First-principles data

crystal, space group, system, method, remark, net magnetic moment [μB/atom], observed
B2 AuTi, Pm-3m, at 5 GPa, DFT (r2SCAN), -, 0.55, -
MnTa2Se4, C2/m, spins parallel, hybrid DFT (HSE06), -, 0.72, -
NiRbCsCl5, Imm2, -, optPBE-vdW, -, 0.12, -
AlTiO3, Pnma, -, mTASK, -, 0.20, -
PuSe2, P4/nmm, +1% biaxial strain in the (001) plane, hybrid DFT (HSE06), -, 1.65, -
AgCuPt2Mn4, C222, +1% biaxial strain in the (001) plane, hybrid DFT (HSE06), doubtful: the result may have an error that comes from the set-up or the analysis, 0.02, -
SnMn4Se8, R-3m, spins ferromagnetic, DFT-PBEsol, -, 0.89, -
Co3Mn, P63/mmc, -, r²SCAN-L, -, 0.70, "Co0.75Mn0.25 (alloy, Fm-3m): saturation moment per atom 0.5 μB (magnetisation)"
full-Heusler GaMnCo2, -, +3.6% biaxial strain in the (001) plane, rMGGAC, -, 1.27, unstrained GaMnCo2 (Fm-3m): saturation moment per atom 1.02 μB
NiAlO3, R3c, -, DFT (r2SCAN), -, 0.20, -
VBr3, C2/m, spins alternating (100) planes, PBEsol+SOC, -, 0.00, -
Ni7Si, Fm-3m, -2.4% uniaxial strain along [111], SOGGA, -, 0.29, -
Fe2CuAgO4, P-6m2, -, LDA+U, -, 1.25, -
DySH, P-6m2, -, hybrid DFT (HSE06), -, 1.67, -
γ-Ni, -, -0.75% uniaxial strain along [111], DFT-PBEsol, -, 0.60, unstrained Ni (Fm-3m): saturation moment per atom 0.606 μB (at absolute zero)
MnRbS2, I-4m2, on the lattice of RbMnSe2, DFT-PBEsol, -, 1.00, -
CrCsTe2, R3m, +1% biaxial strain in the (0001) plane, DFT (r2SCAN), -, 0.75, -
WIr2Co, I4/mmm, -, DFT-PBEsol, -, 0.34, -
ZnV3, Pm-3m, spins alternating (111) planes, DFT-PBEsol, doubtful, 0.00, -
Co3Mo, R-3m, -, DFT-PBEsol, -, 0.16, -
AgV2O6, P-1, -, DFT (r2SCAN), -, 0.11, -
CuRhF6, Cm, -, rVV10, doubtful, 0.15, -
Fe7Pt, Cmmm, +2% biaxial strain in the (010) plane, DFT-PBEsol, -, 2.11, -
Cu2Ni3Co3, Pmn21, +2.25% shear strain between [010] and [100], DFT (r2SCAN), -, 0.91, -
NiRuSi, P4/nmm, on the lattice of PtNiSi, rMS-RPBEl, -, 0.49, -
Cu11Mn3, C2/m, -, DFT-PBEsol, -, 0.81, -
LaMnSbO6, P312, at 3 GPa, DFT (r2SCAN), -, 0.33, -
CuNiCo, I4mm, -, PBEsol+SOC, -, 0.72, -
IrErSi3, I4mm, -, DFT-PBEsol, -, 0.50, -
CaCrOF4, Fdd2, -, PBE+U, -, 0.29, -
TaNbCo4, P-6m2, -, DFT-PBEsol, -, 0.17, -
FeRuBa2Se6, Fm-3m, -, hybrid DFT (HSE06), -, 0.80, -